SnSe2, sheet, +1.5% biaxial strain in its plane / PET-OMAD-S (machine-learned potential) / softest optical mode frequency at q = 0 (negative if unstable): 108.6 cm-1
zirconium(IV) sulfide, atomically thin sheet, biaxial in-plane strain ε = -0.75% / r2SCAN / softest optical mode frequency at q = 0 (negative if unstable): 160.6 cm-1
LaIn3B4O12 [R32] / SevenNet-l3i5 (machine-learned potential) / softest optical mode frequency at q = 0 (negative if unstable): -32.24 cm-1
cubic tungsten(VI) oxide, (110) in-plane biaxial strain of +1.5%, no out-of-plane cell relaxation / PBEsol (remark: doubtful) / softest optical mode frequency at q = 0 (negative if unstable): -359.3 cm-1
Ag5CuSn2 [No. 25] / PET-MAD-S 1.6 (machine-learned potential) / softest optical mode frequency at q = 0 (negative if unstable): 47.33 cm-1
α-Ti [P63/mmc] / r2SCAN / softest optical mode frequency at q = 0 (negative if unstable): 147.9 cm-1
SiO2 [C2221] / LDA / softest optical mode frequency at q = 0 (negative if unstable): 51.64 cm-1 / average high-frequency dielectric constant: 2.252 / n∞ (orientational average): 1.500; vs observed: SiO2 (amorphous): electronic permittivity 2.25; SiO2 (quartz, P3121): refractive index 1.553 (at 589.3 nm, 293 K)
GeSiO4 [Cmmm], -2.4% uniaxial strain along [100] / PBE / softest optical mode frequency at q = 0 (negative if unstable): 177.6 cm-1 / average high-frequency dielectric constant: 3.920
actinium nitride [No. 186] / r2SCAN / softest optical mode frequency at q = 0 (negative if unstable): 64.83 cm-1
AlAsBiIn [No. 25] / PBEsol / softest optical mode frequency at q = 0 (negative if unstable): 33.28 cm-1
C [Fd-3m], -1% biaxial strain in the (001) plane / PBE / softest optical mode frequency at q = 0 (negative if unstable): 1308 cm-1 / average high-frequency dielectric constant: 5.831 / n∞ (orientational average): 2.415 / Δn (ne − no): 0.029; vs observed: unstrained C (diamond, Fd-3m): electronic permittivity 5.7 (from n squared), refractive index 2.417 (visible light); unstrained C (graphite, P63/mmc): size of the birefringence 0.5 (single crystal)
LaZnGa [P-6m2] / SevenNet-0 (machine-learned potential) / softest optical mode frequency at q = 0 (negative if unstable): 28.47 cm-1
Ba2ZrTiO6 [Fm-3m] / PBE / softest optical mode frequency at q = 0 (negative if unstable): 83.16 cm-1
CdCu3O4 [No. 156] / MACE-MPA-0 (machine-learned potential) / softest optical mode frequency at q = 0 (negative if unstable): 33.68 cm-1
zinc-blende indium(III) nitride, under uniaxial strain of +2% in the [111] direction, other dimensions fixed / LDA / softest optical mode frequency at q = 0 (negative if unstable): 451.7 cm-1
InGa3TeSe3 [P3m1], +2.4% shear strain between [1-100] and [11-20] / MACE-MPA-0+D3(BJ) (machine-learned potential) / softest optical mode frequency at q = 0 (negative if unstable): 20.56 cm-1
CuAu-ordered GaP0.5As0.5 / PBE / softest optical mode frequency at q = 0 (negative if unstable): 88.86 cm-1
ordered Mg0.5Hg0.5Se0.5Te0.5 [No. 160], under uniaxial strain of -3% in the [1-100] direction / r2SCAN / softest optical mode frequency at q = 0 (negative if unstable): 30.38 cm-1
cristobalite-type germania [No. 92] / PBEsol / softest optical mode frequency at q = 0 (negative if unstable): 71.32 cm-1 / average high-frequency dielectric constant: 2.960 / n∞ (orientational average): 1.720 / Δn (ne − no): -0.008; vs observed: GeO2 (P42/mnm): electronic permittivity 4.1 (in the basal plane); GeO2 (amorphous): refractive index 1.606 (fused); GeO2 (hexagonal, P3121): size of the birefringence 0.04
cinnabar-type mercuric telluride, (0001) in-plane biaxial strain of +2%, no out-of-plane cell relaxation / r2SCAN / softest optical mode frequency at q = 0 (negative if unstable): 22.42 cm-1
ordered ZnS0.5Se0.5 [No. 156], (0001) plane strained biaxially by -0.75% / LDA / softest optical mode frequency at q = 0 (negative if unstable): 58.54 cm-1 / average high-frequency dielectric constant: 6.656 / n∞ (orientational average): 2.580
Ge2SSe [Pmn21] / rev-vdW-DF2 / softest optical mode frequency at q = 0 (negative if unstable): 34.99 cm-1
CoFe2Ni4Pd [No. 12] / MACE-MPA-0 (machine-learned potential) / softest optical mode frequency at q = 0 (negative if unstable): 102.9 cm-1
YB6 [Pm-3m] / PET-OMAD-S (machine-learned potential) / softest optical mode frequency at q = 0 (negative if unstable): -204.7 cm-1
tetraiodosilane [No. 215] / rev-vdW-DF2 / softest optical mode frequency at q = 0 (negative if unstable): 42.79 cm-1
MgCdZn2O4 [R3m] / PBE / softest optical mode frequency at q = 0 (negative if unstable): 45.01 cm-1
Al5As4Sb [Cm] / MACE-MPA-0 (machine-learned potential) / softest optical mode frequency at q = 0 (negative if unstable): 70.97 cm-1
C2SiTa [No. 156] / PET-OMat-S (machine-learned potential) / softest optical mode frequency at q = 0 (negative if unstable): 40.62 cm-1
tantala [No. 65], under 5 GPa pressure / PET-MAD-S 1.6 (machine-learned potential) / softest optical mode frequency at q = 0 (negative if unstable): -35.29 cm-1
Pt5InPb [P4/mmm] / PBE / softest optical mode frequency at q = 0 (negative if unstable): 59.29 cm-1
Mg2CdZnO4 [P4/mmm] / AM05 / softest optical mode frequency at q = 0 (negative if unstable): 106.9 cm-1
ordered Sc0.5In0.5N [No. 166], (10-10) plane strained biaxially by -2% / PBE / softest optical mode frequency at q = 0 (negative if unstable): 130.7 cm-1